Crystal & Space group & Functional & Mean atomic volume [Å³ per atom] & lab value \\
\hline
silver molybdate & Fd$\bar{3}$m & r²SCAN & 14.4 & volume 14.45 Å³/atom (298 K, diffraction) \\
Zr$_{3}$Ni$_{3}$InSb$_{2}$ & Imm2 & r²SCAN & 19.0 & - \\
GeMoAs$_{23}$Te$_{24}$Se$_{23}$ & P1 & r²SCAN+rVV10 & 29.0 & - \\
Hf2ZrTi2Os5Ir5Al5 & P4mm & r²SCAN & 14.8 & - \\
aluminum sulfide & R3m & HSE06+D3 & 18.7 & - \\
WMoSe$_{2}$S$_{2}$ & P$\bar{6}$m2 & r²SCAN+rVV10 & 19.4 & - \\
TiRu$_{2}$OsAl$_{2}$ & P$\bar{3}$m1 & r²SCAN & 13.8 & - \\
Cu24AsSe9S2 & P1 & r²SCAN & 16.4 & - \\
Sc$_{8}$C$_{5}$F$_{3}$ & P$\bar{4}$m2 & GGA-PBEsol & 12.4 & - \\
Mg$_{5}$RhPd$_{5}$Bi & P4/nmm & r²SCAN & 16.4 & - \\
CmB6 & Pm-3m & r²SCAN & 9.9 & - \\
Mg$_{2}$S$_{2}$Cl$_{3}$ & P$\bar{1}$ & r²SCAN & 25.6 & - \\
K$_{2}$BaGaTaN$_{4}$ & Pnna & GGA-PBEsol & 18.7 & - \\
potassium bismuthate & P$\bar{3}$1c & HSE & 17.1 & - \\
ScTaN2 & P63/mmc & r²SCAN & 10.7 & - \\
Sc2Zr2GeS8 & C2/m & r²SCAN & 22.8 & - \\
CaSn$_{2}$Sb$_{2}$ & R$\bar{3}$m & r²SCAN & 31.0 & - \\
AlB & R3m & r²SCAN+rVV10 & 11.1 & - \\
TiRhSi & Pnma & r²SCAN & 14.3 & - \\
Ti7TaO16 & P-42m & r²SCAN & 11.6 & - \\
HgGaS2Cl & I-4 & r²SCAN+rVV10 & 24.6 & - \\
Sn$_{2}$GeO$_{6}$ & P2$_{1}$/c & r²SCAN & 11.1 & - \\
Na$_{2}$V$_{3}$O$_{8}$ & P4bm & r²SCAN+U & 14.6 & - \\
LaTa2O6 & C2/m & r²SCAN+rVV10 & 14.1 & - \\
Ba$_{2}$Sr$_{2}$ZnSc$_{2}$HfO$_{8}$Te$_{2}$ & I$\bar{4}$m2 & r²SCAN & 17.8 & - \\
Ru$_{5}$Pd$_{2}$ & R$\bar{3}$m & r²SCAN & 13.9 & - \\
half-Heusler TaPtGa & - & r²SCAN & 18.2 & - \\
IrPd$_{2}$Sb$_{2}$Te & Pnma & r²SCAN & 20.7 & - \\
Ti16Ge7OsO48 & P222 & HSE & 19.8 & - \\
molybdenum diboride & R$\bar{3}$m & r²SCAN & 9.5 & MoB2 (P6/mmm): volume 8.14 Å³/atom (diffraction) \\
Ti$_{2}$MoTe$_{2}$S$_{4}$ & R$\bar{3}$m & r²SCAN & 22.4 & - \\
Hf$_{2}$Te$_{3}$ & P$\bar{4}$m2 & rev-vdW-DF2 & 25.9 & - \\